Calculated properties

orthorhombic Ti2CuAl [Pmmm] | DFT-PBEsol | volume: 15 Å³ per atom
Au2AsPSe8 [P1] | rVV10 | lowest optical phonon at the zone centre (negative if imaginary): 34.98 cm⁻¹
trigonal Hf3NbBi2P2 [P3m1] | DFT-r2SCAN (remark: without LO-TO splitting) | top optical phonon: 391 cm⁻¹
orthorhombic Li3NbO4 [Imm2] | WC | volume: 19 Å³ per atom [experiment: Li3NbO4 (C2/m): volume 9.39 Å³/atom (20 K, diffraction)]
rhombohedral GaAl7N4Sb4 [R3m] | DFT-HSE06 | density of states within about 0.4 eV of the Fermi level: 0.192 states/eV per atom
CuIn2AsSe2 [I-4m2], +1.5% biaxial strain in the (001) plane | MACE-MPA-0 (machine-learned potential) | energy relative to the unstrained cell: 2.009 meV/atom | mean in-plane stress, positive in tension: 0.795 GPa
tetragonal NiMgGe [P4/nmm], in the NiAlGe lattice | SG4 | density of states within about 0.2 eV of the Fermi level: 0.504 states/eV per atom
Sc3AlN4 [C2/m] | DFT-PBEsol | volume: 10 Å³ per atom
hexagonal LaAgAs [P-6m2] | DFT-PBEsol | theoretical band gap: 0.0 eV
rhombohedral Ge9Sn5 [R3m] | DFT-PBEsol (remark: metallic, and in good metals electrons carry most of the heat; the lattice part leaves out scattering by electrons, so may be too high) | lowest optical phonon at the zone centre (negative if imaginary): 27.19 cm⁻¹ | mean lattice thermal conductivity at 300 K: 15.64 W/(m K) | lattice thermal conductivity across the c axis at 300 K: 17.12 W/(m K) | mean lattice thermal conductivity at 300 K with a single isotope of each element: 16.75 W/(m K)
trigonal Hf3S2Se3Te [P3m1] | HSE06+D3(BJ) | energy of formation: -1.5 eV per atom
alpha-CuInSe2, -0.8% uniaxial strain parallel to [110] | DFT-PBEsol | volume: 24 Å³ per atom [experiment: unstrained CuInSe2 (I-42d): volume 24.24 Å³/atom (diffraction)]
tetragonal Sr2HFCl2 [P-4m2] | AM05 | mean electronic relative permittivity: 3.255 | long-wavelength refractive index (mean over directions): 1.804 | birefringence (extraordinary less ordinary index): 0.005
monoclinic Ca3La3AlGa2Si3 [C2] | DFT-r2SCAN | density of states within about 0.4 eV of the Fermi level: 0.476 states/eV per atom | highest zone-centre vibration of the computed cell: 333.8 cm⁻¹ | energy of mixing from CaLaGaSi and CaLaAlSi in the Amm2 structure: 1.053 meV/atom
orthorhombic ZrSn2SiO8 [Cmm2] | DFT-PBEsol | static permittivity: 16
LaSi3Ge2 [Imm2] | DFT-r2SCAN | density of states within about 0.4 eV of the Fermi level: 0.415 states/eV per atom | highest zone-centre vibration of the computed cell: 329.6 cm⁻¹ | energy of mixing from LaGe5 and LaSi5 in the Immm structure: 33.50 meV/atom